First-principles data

## PSeCl (No. 11)
r²SCAN+D3(BJ) results
remark: doubtful: it relaxed to a cell whose proportions differ from the given one's by over 8%
ΔEf: -0.2 eV per atom

## CdZn₂STe₂ (No. 21)
GGA-PBEsol results
bulk modulus K: 59 GPa

## KSnAs (P63mc), -1% biaxial strain in the (10-10) plane
HSE06@PBE results
theoretical band gap: 0.7 eV
experimental value: unstrained KSnAs (P63mc): band gap 0.65 eV (powder, diffuse reflectance)

## W₃Au (No. 223), uniaxially strained by -0.8% along [111]
AM05 results
cell volume per atom: 16 Å³/atom

## LaYAl₂O₆ (No. 51), Pmma ordered phase, 33% dissimilar pairs
r²SCAN results
D_calc: 5.965 g/cm3
nearest-neighbor distance averaged over all atoms: 1.977 Å
unit-cell parameter a: 5.282 Å
lattice constant b: 7.491 Å
c lattice constant: 5.316 Å

## Ba3In2Se6 (I4/mmm)
r²SCAN results
DOS within ~0.4 eV of EF: 0.169 states/eV per atom

## C₁₈H₄F₄N₄S₄ (No. 2)
HSE06+D3 results
theoretical band gap: 2.0 eV

## ordered Si₀.₅Sn₀.₅ (No. 186)
r²SCAN results
theoretical minimum vertical band gap: 0.647 eV

## ZrTiIr₄Cu₂ (No. 123), at 8 gigapascals
r²SCAN results
(V − V0)/V0: -2.979 %

## MgCdZn₄Se₆ (No. 156), -2.25% axial strain along [11̄00] at fixed cross-section
r²SCAN results
directionally averaged hole effective mass (harmonic mean): 0.453 m0
elastic strain energy: 4.005 meV/atom
uniaxial normal stress (compression negative): -2.245 GPa

## CoPt₂ (No. 139)
r²SCAN results
net magnetic moment μ: 0.9 μB per atom

## Ag3InAl2Se6 (I-4), at 6 GPa
TASK results
theoretical band gap: 2.2 eV

## β-U₃O₈
rVV10+U results
theoretical band gap: 2.5 eV
experimental value: U3O8 (Amm2): band gap 1.89 eV (film, UV-vis spectroscopy)

## scheelite-type BaMoO₄ (No. 88), (001) in-plane biaxial strain of +1.5%
GGA-PBEsol results
cell volume per atom: 17 Å³/atom
experimental value: unstrained BaMoO4 (I41/a): volume 16.67 Å³/atom (298 K, diffraction)

## CN₂OSe₂ (No. 19), at 2 gigapascals
sX-LDA results
theoretical band gap: 1.1 eV

## HfTaSiGe (No. 11)
GGA-PBEsol results
DOS within ~0.2 eV of EF: 0.433 states/eV per atom